Computed values

Experimentally, AgAuF4 (I4/mcm) has a volume of 15.12 Å³/atom (diffraction).
Q: What does PET-MAD-S 1.6 (machine-learned potential) give for tetragonal silver tetrafluoroaurate (I4/mcm)?
A: The cell volume per atom is 14.8 Å³ per atom.

Task: estimate the CHGNet 0.3.0 (machine-learned potential) result for monoclinic ordered AlAs0.25P0.25Sb0.5 (Pm) (4.5 GPa).
Answer: cell volume per atom 23.6 Å³ per atom

Task: estimate the CHGNet 0.3.0 (machine-learned potential) result for trigonal ordered W0.375Mo0.625N (P-3m1) (6 GPa).
Answer: cell volume per atom 10.1 Å³ per atom

Q: What does PET-OMat-S (machine-learned potential) give for orthorhombic lead(II) metavanadate (Pnma)?
A: The cell volume per atom is 13.3 Å³ per atom.

As measured, unstrained GaN (P63mc) has a volume of 11.52 Å³/atom (diffraction).
Task: estimate the r2SCAN result for wurtzite GaN (P63mc) (+4.5% biaxial strain in the (0001) plane).
Answer: cell volume per atom 12.2 Å³ per atom

Q: What does MACE-MPA-0 (machine-learned potential) give for monoclinic ordered Hg0.25Zn0.75S0.5Se0.5 (Cm) (ε_[100] = +0.75%, uniaxial)?
A: The cell volume per atom is 23.6 Å³ per atom.

Q: What does PET-OMat-S (machine-learned potential) give for tetragonal Mn2AuZn (P4/mmm) (remark: not the ground state)?
A: The cell volume per atom is 15.3 Å³ per atom.

Q: What does PET-OMAD-S (machine-learned potential) give for YIn2BN4 (I4/mmm)?
A: The cell volume per atom is 12.1 Å³ per atom.

Q: What does WC give for trigonal BaGaGeH (P3m1) (biaxial ε∥ = +4.5%, (11-20) plane)?
A: The cell volume per atom is 22.2 Å³ per atom.

As measured, Ni (Fm-3m) at ambient pressure has a volume of 10.94 Å³/atom (293 K, diffraction).
Task: estimate the PBE result for nickel (3 GPa).
Answer: cell volume per atom 10.7 Å³ per atom

Q: What does r2SCAN give for cubic NiPt2 (Fm-3m)?
A: The cell volume per atom is 15.7 Å³ per atom.

Q: What does PBEsol give for orthorhombic titanium monosilicide (Cmmm) (ε_[001] = +1.6%, uniaxial)?
A: The cell volume per atom is 14.2 Å³ per atom.

Q: What does PBE give for tetragonal Y4Pd4SiBi (P4/m)?
A: The cell volume per atom is 22.0 Å³ per atom.

Q: What does PET-OMAD-S (machine-learned potential) give for tetragonal ordered Si0.25Ge0.75 (P-4m2)?
A: The cell volume per atom is 22.0 Å³ per atom.

Q: What does PBEsol give for monoclinic GaAl2BAs4 (Cm)?
A: The cell volume per atom is 20.4 Å³ per atom.

Q: What does PBEsol give for rhombohedral LuGdTe2 (R-3m)?
A: The cell volume per atom is 27.7 Å³ per atom.

In experiments on CeRuSi (P4/nmm), the volume is 20.24 Å³/atom (diffraction).
Q: What does PBEsol give for tetragonal CeRuSi (P4/nmm)?
A: The cell volume per atom is 19.2 Å³ per atom.

Experimentally, SrTiO3 (Pm-3m) has a volume of 11.85 Å³/atom (diffraction).
Task: estimate the PBE result for tausonite (strontium titanium oxide) (Pmmm initial structure).
Answer: cell volume per atom 12.3 Å³ per atom

When Li2MgPb (Fm-3m) is measured, the volume is 19.49 Å³/atom (diffraction).
Task: estimate the PET-MAD-S 1.6 (machine-learned potential) result for Li2MgPb (Fm-3m).
Answer: cell volume per atom 19.3 Å³ per atom

Task: estimate the GFN1-xTB (tight binding) result for Ga2AlP2As (P3m1) (at 6 GPa).
Answer: cell volume per atom 20.7 Å³ per atom

Task: estimate the PBEsol result for hexagonal Y3CF5 (P-62m).
Answer: cell volume per atom 14.2 Å³ per atom

Task: estimate the PBEsol result for Hf3Nb2WN6 (Cmmm) (at 5 GPa).
Answer: cell volume per atom 10.6 Å³ per atom

Q: What does LDA give for TaNbVN3 (P3m1) (-1.5% uniaxial strain along [0001])?
A: The cell volume per atom is 9.6 Å³ per atom.

In experiments on LaAlO3 (Pm-3m), the volume is 11.08 Å³/atom (diffraction).
Q: What does optB88-vdW give for cubic LaAlO3 (Pm-3m)?
A: The cell volume per atom is 11.1 Å³ per atom.